DFT results

## FeOF in No. 63
r²SCAN+U results
cell volume per atom: 12.3 Å³ per atom

## Ti-Nb-Ru compound Ti₂NbRu in No. 123
PBEsol results
ΔHf: -0.34 eV per atom

## cesium sodium vanadium oxide CsNaV₂O₆ in No. 15
r²SCAN results
B0: 30 GPa

## cerium thorium oxide CeThO₄ in No. 123
r²SCAN results
magnetization M: 0.00 μ_B/atom

## NaLi3SiS4 in Cc
r²SCANh results
calculated min. direct gap: 4.85 eV
ρ: 1.88 g/cc
energy relative to the most stable decomposition products: 9 meV atom⁻¹

## NdMoBO6 in P21
r²SCAN+rVV10 results
cell volume per atom: 12.2 Å³ per atom
measured: NdMoBO6 (P21/c): volume = 12.36 Å³/atom (292 K, diffraction)

## LiPF₆ in No. 148
HSE06 results
calculated min. direct gap: 10.79 eV

## cesium gallium fluoride CsGaF₄ in No. 123
PBE0 results
calculated min. direct gap: 8.93 eV
ρ: 4.65 g/cc
energy relative to the most stable decomposition products: -5 meV atom⁻¹